First-principles data

formula; space group; system; measured; functional; remark; result
SnHfS4; #4; -; -; PBEsol; -; "length of lattice vector a 6.265 Å; unit-cell parameter b 6.056 Å; lattice parameter c 6.756 Å; mass per unit volume 5.560 g/cm^3; nearest-neighbor distance averaged over all atoms 2.491 Å; conventional unit cell angle β 97.50 degrees"
InScYN3; #10; -; -; PBEsol; -; "length of lattice vector a 5.758 Å; unit-cell parameter b 3.327 Å; lattice parameter c 7.963 Å; mass per unit volume 6.329 g/cm^3; nearest-neighbor distance averaged over all atoms 2.307 Å; conventional unit cell angle β 90.04 degrees"
Hf2Zr2N3; R3m; -; -; PBE; -; "length of lattice vector a 3.217 Å; lattice parameter c 31.90 Å"
Al2AgCo; #123; (110) surface plane, t_film = 6.0 Å; -; LDA; -; "density of states within about 0.2 eV of the Fermi energy 0.774 states/eV per atom; spin polarisation in the vicinity of the Fermi level -10.61 %; largest single-site spin moment (m_max) 0.197 μB"
PbCsBr3; #140; neutral Br-on-Pb antisite, 30 atoms per supercell, pure elements as reference; -; MACE-MPA-0 (machine-learned potential); -; ΔEf 3.34 eV
wurtzite CdS; P63mc; (11-20) surface, 8.4 Å film; CdS (P63mc): electron affinity 4.5 eV (approximate value); PBE; -; E_vac − E_CBM 4.28 eV
PbSn2GeSi4O16; #8; -; -; MACE-MPA-0 (machine-learned potential); -; B0 193 GPa
Pt2S2SeTe; #6; Bi substitutional on Te, site fraction 1/8; -; PBE; doubtful: it includes the strain energy of another functional's geometry; substitution energy 0.14 eV
LiIn; Pm-3m; (110) surface, 4.7 Å film; -; r²SCAN+D4; doubtful: it includes the strain energy of another functional's geometry; E_surf 0.51 J/m^2
Ga3In3P4As2; #156; Sb substitutional on As (next to 4 In), site fraction 1/6; -; PBE; -; "length of lattice vector a 4.111 Å; lattice parameter c 20.44 Å; ⟨d⟩ from the doped site to its 4 NNs 2.765 Å; relative change in volume per atom 1.377 %"
EuS; #225; (001) surface plane, t_film = 5.7 Å; bulk EuS (rock salt, Fm-3m): optical gap 1.65 eV (4f-5d transition); PBE; -; theoretical band gap 0.00 eV
ZnMgSiO4; #24; In substitutional on Zn, site fraction 1/4; -; PW91; doubtful: the k-mesh, or the interpolation on it, may be too coarse; "M_tot per cell 0.420 μB; largest single-site spin moment (m_max) 0.161 μB"
Ba3N; #193; Hf substitutional on Ba, site fraction 1/18; -; r²SCAN+rVV10; -; density of states within about 0.4 eV of the Fermi energy 0.872 states/eV per atom
ordered Mg0.25Zn0.75O; #8; (010) surface plane, t_film = 4.9 Å; Mg0.25Zn0.75O (alloy, P63mc): band gap 3.83 eV (film, optical absorption); HSE06@PBE; -; theoretical minimum direct energy gap 3.641 eV
GeP; #12; -; band gap 0.9 eV; LDA; -; theoretical band gap 0.28 eV
WIrO5; #38; (010) surface plane, t_film = 9.8 Å; -; PBEsol; -; E_surf 0.85 J/m^2
Nb2Zr2Hf2C3N3; #6; -; -; PBE; doubtful: it includes the strain energy of another functional's geometry; mixing energy relative to Hf4Nb2C3N3 and Zr4Nb2C3N3 in the Pm structure 1.125 meV atom⁻¹
MoNb2TiN4; #187; (11-20) surface plane, t_film = 4.4 Å; -; PBE; -; E_surf 2.37 J/m^2
Pd6Si2Ge; P-6; -; -; SCAN; doubtful: it includes the strain energy of another functional's geometry; formation enthalpy -0.71 eV atom⁻¹
Al3Ba3Si2Ge; #155; -; -; revPBE+D3(BJ); -; density of states within about 0.4 eV of the Fermi energy 0.522 states/eV per atom
Sb4SeSTe4; Pm; -; -; PBEsol; doubtful: it includes the strain energy of another functional's geometry; formation enthalpy -0.12 eV atom⁻¹
Pt2KSe3; #166; neutral Se vacancy, 24 atoms per supercell, pure elements as reference; -; r2SCAN; -; ΔEf 2.88 eV
ReMo3S8; #25; I substitutional on S (site 1 of 4), site fraction 1/16; -; PBE; doubtful: it includes the strain energy of another functional's geometry; substitution energy 1.32 eV
MnCs2H3F3; #42; -; -; revPBE; -; theoretical band gap 1.83 eV